First-principles data

With AM05, we obtain for $\mathrm{S_{As}}$ (site 2 of 2) in Ba$_{2}$GeAs$_{2}$ (space group P2$_{1}$/c) (1 of 16 replaced) a theoretical largest energy gap near the Fermi level of 0.494 eV and a theoretical ε(lowest unoccupied) − ε(highest occupied) of 0.000 eV.

Calculations on Al substituting for Zn in La2ZnCrO6 (space group R-3) (1 in 4) with r²SCAN0 (remark: doubtful) yield a theoretical largest energy gap near the Fermi level of 2.670 eV.

Experimentally, undoped CuGaTe2 (I-42d) has a band gap of 1.24 eV (at about 300 K). Calculations on a substitutional vanadium impurity at the Ga site in chalcopyrite CuGaTe$_{2}$ (1 of 10 replaced) with DSH yield a theoretical largest energy gap near the Fermi level of 1.505 eV, a theoretical ε(lowest unoccupied) − ε(highest occupied) of 1.505 eV, a net magnetic moment of the simulation cell (spin only) of 2 Bohr magnetons and a largest local magnetic moment (spin contribution) of 2.155 Bohr magnetons.

With HSE, we obtain for a neutral F vacancy (site 1 of 4) in InNH5OF4 (space group P-1) (24-atom cell) a theoretical largest energy gap near the Fermi level of 3.732 eV, a theoretical ε(lowest unoccupied) − ε(highest occupied) of 1.145 eV, a net magnetic moment of the simulation cell (spin only) of 1 Bohr magnetons and a largest local magnetic moment (spin contribution) of 0.394 Bohr magnetons.